{"formula": "SrAg2Cu", "sg": "R3m", "xc": "r2SCAN meta-GGA", "V/N [Å³/atom]": 23.4}
{"formula": "monoclinic Ba2Mn2Ni2Sb3As", "sg": "C2, no. 5", "xc": "SevenNet-l3i5 (machine-learned potential)", "V/N [Å³/atom]": 23.8}
{"formula": "tetragonal cesium sodium palladium hydride (CsNaPdH2)", "sg": "I4mm, no. 107", "case": "+1.5% biaxial strain in the (001) plane", "xc": "r²SCAN+D3(BJ)-ATM", "V/N [Å³/atom]": 22.4}
{"formula": "rock-salt scandium antimonide", "xc": "DFT (PBEsol)", "V/N [Å³/atom]": 24.5, "experimental value": "volume 25.14 Å³/atom (diffraction)"}